{"compound": "Ag2GeS4Sr", "space_group": "I222, no. 23", "method": "HSE06", "calculated minimum direct band gap [eV]": 1.805}
{"compound": "ordered Rb0.5Na2.5As", "space_group": "Immm, no. 71", "system": "(010) face, 13.4 Å thick film", "method": "sX-LDA", "calculated minimum direct band gap [eV]": 0.259}
{"compound": "AlHSiSr", "space_group": "P3m1, no. 156", "system": "(11-20) face, 4.2 Å thick film", "method": "HLE17", "calculated minimum direct band gap [eV]": 1.341}
{"compound": "Ba5Sb4", "space_group": "Cmce, no. 64", "system": "(001) face, 4.5 Å thick film", "method": "r2SCAN", "calculated minimum direct band gap [eV]": 0.962}
{"compound": "AcAt3", "system": "(0001) film, about 12 Å thick, with Cl for the outermost At", "method": "HSE06", "calculated minimum direct band gap [eV]": 2.856}
{"compound": "InSe3Sn", "space_group": "P-31m, no. 162", "system": "sheet, 2 layers thick", "method": "HSE06+D3", "calculated minimum direct band gap [eV]": 1.579}
{"compound": "BrHK2O", "space_group": "P21/m, no. 11", "system": "(100) face, 6.3 Å thick film", "method": "HISS+SOC", "calculated minimum direct band gap [eV]": 5.287}
{"compound": "HfZrS2Se2", "space_group": "C2/m", "system": "sheet, 1 layer", "method": "SCAN+rVV10", "calculated minimum direct band gap [eV]": 1.143}
{"compound": "GeSbTe3", "space_group": "R-3, no. 148", "method": "HSE06+D3", "calculated minimum direct band gap [eV]": 0.630}
{"compound": "ordered Mg0.8Zn0.2Se", "space_group": "I-4m2, no. 119", "method": "mBEEF", "calculated minimum direct band gap [eV]": 3.174}
{"compound": "strontium pyrovanadate (Sr2V2O7)", "space_group": "C2/m, no. 12", "method": "HSE06", "calculated minimum direct band gap [eV]": 5.204, "measured": "Sr2V2O7 (P-1): band gap 2.97 eV (powder, UV-visible absorption edge)"}
{"compound": "CdPb3SSe3", "space_group": "Imm2, no. 44", "system": "sheet, 1-layer", "method": "HSE06", "calculated minimum direct band gap [eV]": 1.880, "directionally averaged hole effective mass (harmonic mean) [mₑ]": 0.324}
{"compound": "AlNO2Zn2", "space_group": "Cmc21, no. 36", "system": "(100) face, 9.5 Å thick film", "method": "TM", "calculated minimum direct band gap [eV]": 1.976}
{"compound": "MgZn4S4Se", "space_group": "Imm2", "method": "HSE06", "calculated minimum direct band gap [eV]": 3.083}
{"compound": "ScSH", "space_group": "P-6m2", "system": "(11-20) surface, 3.5 Å film", "method": "TASK", "calculated minimum direct band gap [eV]": 1.299}
{"compound": "FSe2SrY", "space_group": "P4/nmm, no. 129", "method": "HSE06", "calculated minimum direct band gap [eV]": 0.805}
{"compound": "BaMgY2O5", "space_group": "Immm", "system": "(100) surface, 5.6 Å film", "method": "HSE06", "calculated minimum direct band gap [eV]": 3.111}
{"compound": "CuHgIS", "space_group": "Pna21, no. 33", "system": "(010) face, 8.3 Å thick film", "method": "HSEsol", "calculated minimum direct band gap [eV]": 2.126}
{"compound": "Ca2CdI6", "space_group": "C2/m, no. 12", "system": "sheet, 1-layer", "method": "TASK", "calculated minimum direct band gap [eV]": 4.134}
{"compound": "thorium nitride chloride (ThNCl)", "space_group": "P4/nmm, no. 129", "method": "HSE12+SOC", "calculated minimum direct band gap [eV]": 4.379}
{"compound": "Ba2S3Sr", "space_group": "P-3m1, no. 164", "method": "HLE17", "calculated minimum direct band gap [eV]": 3.463}
{"compound": "La2O6W", "space_group": "Pmn21, no. 31", "system": "(010) face, 8.8 Å thick film", "method": "PBEsol", "calculated minimum direct band gap [eV]": 3.079}
{"compound": "monoclinic sodium hexafluoroscandate", "system": "(001) face, 16.2 Å thick film", "method": "HISS", "calculated minimum direct band gap [eV]": 9.275}
{"compound": "BeHg2Te3", "space_group": "Cmc21, no. 36", "system": "(100) face, 19.6 Å thick film", "method": "HISS", "calculated minimum direct band gap [eV]": 1.897}
{"compound": "RbKNaSb", "space_group": "P-3m1", "system": "(10-10) surface, 4.9 Å film", "method": "HISS", "calculated minimum direct band gap [eV]": 0.794}
{"compound": "CdNaPS4", "space_group": "I-4, no. 82", "system": "(100) face, 9.6 Å thick film", "method": "TASK", "calculated minimum direct band gap [eV]": 3.634}
{"compound": "Mg5SSe4", "space_group": "Immm", "method": "HSE06", "calculated minimum direct band gap [eV]": 2.697}
{"compound": "magnesium oxide (MgO)", "space_group": "P63mc, no. 186", "system": "(11-20) face, 8.1 Å thick film", "method": "HISS", "calculated minimum direct band gap [eV]": 5.307, "measured": "bulk MgO (rock-salt, Fm-3m): band gap 7.8 eV (approximate)"}
{"compound": "BrIPb", "space_group": "Pnma, no. 62", "method": "HSEsol", "calculated minimum direct band gap [eV]": 3.432}
{"compound": "As2F12Zn", "space_group": "P-1, no. 2", "system": "sheet, 2 layers thick", "method": "HSE06+D3", "calculated minimum direct band gap [eV]": 6.899}
{"compound": "BeZnS2", "space_group": "Pmn21", "system": "(110) surface, 9.7 Å film", "method": "HSE06", "calculated minimum direct band gap [eV]": 3.156}
{"compound": "scandium aluminate (ScAlO3)", "system": "(010) film, approximately 8 Å thick, indexed in the ordered unit cell, with In on the outermost Sc sites", "method": "HSE06", "calculated minimum direct band gap [eV]": 3.152}